DFT results

MoTaSe4 in C2/m, no. 12 was studied in r2SCAN+rVV10, where its density ρ equals 7.652 g/cm^3, its ⟨d_NN⟩ equals 2.566 Å, its lattice parameter a equals 14.02 Å, its b equals 3.419 Å, its cell length c equals 5.914 Å and its interaxial angle β in the conventional cell equals 114.8 deg.
C14H10Br4FeS9 in P-1, no. 2 (at 2 gigapascals) was studied in rVV10, where its lattice parameter a equals 7.321 Å, its b equals 8.512 Å, its cell length c equals 19.00 Å, its density ρ equals 2.584 g/cm^3, its ⟨d_NN⟩ equals 1.478 Å and its distance from iron to the closest atom in its first coordination shell equals 2.338 Å.
CsNaBi2Ti4O12 in Amm2 was studied in r²SCAN, where its E_form equals -2.6 eV per atom.
LiLuO2 in I41/amd (-0.75% biaxial strain in the (110) plane) was studied in AM05, where its CBM effective mass equals 0.42 m₀.
Sc3Zr3VBi2 in P-62m was studied in PBEsol+DMFT, where its largest long-lived d-shell local moment in the paramagnetic state equals 0.267 μB, its instantaneous d-shell moment (maximum over sites) equals 2.029 μB and its quasiparticle mass enhancement equals 1.047.
TiSi2O6 in C222, no. 21 was studied in SCAN, where its harmonic average of the effective mass of holes over crystal directions equals 2.099 m₀.
ZrTa2C in Cmmm was studied in SG4, where its electronic density of states near the Fermi level (within about 0.2 eV) equals 0.486 states/eV per atom and its average Fermi velocity equals 3.725 10⁵ m/s.
Within GGA-PBEsol, MnB2 in P6/mmm (+1.2% uniaxial strain along [0001]) is found to have an atomic volume of 7 Å3/atom. As measured, unstrained MnB2 (P6/mmm) has a volume of 7.92 Å³/atom (diffraction).
Within GFN1-xTB (tight binding), Ru7Co in Fm-3m (+0.8% biaxial strain in the (001) plane) is found to have an atomic volume of 14 Å3/atom.
Within HSE06, La3FeO6 in Cmc21, no. 36 (FM ordering) is found to have a computed energy gap of 4.2 eV.
In5AlAs2P4 in P1, no. 1 (-0.5% (010) biaxial strain) was studied in PET-OMAD-S+D3(BJ) (machine-learned potential), where its atomic volume equals 25 Å3/atom.
Within B3PW91, Cs4CuAgAs2 in C2/m, no. 12 is found to have a computed energy gap of 2.1 eV.
ReWCr10 in P-1, no. 2 (+2% (001) biaxial strain) was studied in r²SCAN, where its electronic density of states near the Fermi level (within about 0.4 eV) equals 0.782 states/eV per atom and its average of the two in-plane principal stresses (tension taken as positive) equals 9.690 GPa.
Within LDA, BiCrCl6 in C2 (spins up-up-down) is found to have a magnetic moment per atom of 0.1 μB/atom.
Within PET-OMAD-S (machine-learned potential), MgHgTe2 in Pmn21 (remark: without LO-TO splitting) is found to have a top zone-centre optical mode of 256 cm⁻¹.
Within GFN1-xTB (tight binding), pilsenite (Bi4Te3) in R-3m, no. 166 is found to have an atomic volume of 31 Å3/atom. Experimentally, it has a volume of 34.22 Å³/atom (diffraction).